We ran r2SCAN on NaNbS₂ in P6̄m2 and found that its volume is 18.0 Å³/atom. Experiment gives NaNbS2 (P63/mmc) a volume of 17.81 Å³/atom (diffraction).
We ran r2SCAN on Er₂CuO₄ in I4/mmm and found that its near-Fermi-level density of states (DOS, window half-width ≈ 0.2 eV) is 0.099 states/eV per atom, its spin polarization near EF is 6.22 % and its maximum local spin moment is 2.904 Bohr magnetons.
When Fe₄CoAs₄ in I4/m is calculated with MACE-MPA-0 (machine-learned potential), the formation energy from the elements is -0.13 eV/atom.
When Zr₃PdNi₃Bi₄ in Pm is calculated with SOGGA, the near-Fermi-level density of states (DOS, window half-width ≈ 0.4 eV) is 0.536 states/eV per atom.